Simulation summary

Within PET-MAD-S 1.6 (machine-learned potential), Ru3PtAl4 (R-3m) is found to have an atomic volume of 13.4 Å3/atom.
Within DFT (PBEsol), orthorhombic SrScCuSeTe2 (Cmcm, no. 63) is found to have an atomic volume of 24.8 Å3/atom.
rhombohedral Ta3Mo4 (R-3m, no. 166) was studied in EAM (force field), where its atomic volume equals 16.6 Å3/atom.
Experimentally, CaGeO3 (Pnma) has a volume of 10.32 Å³/atom (diffraction). Within DFT (r2SCAN), CaGeO3 perovskite (Pnma, no. 62) is found to have an atomic volume of 10.4 Å3/atom.